DFT results

The (110) face of tetragonal Ta-W compound Ta4W3 (I4/mmm, tetragonal) was studied in r²SCAN, where its specific surface energy equals 3.0 J/m2.
Within r²SCAN, NiAs-type MnSb is found to have a volume of 22 A^3/atom. Experimentally, it has a volume of 21.57 Å³/atom (diffraction).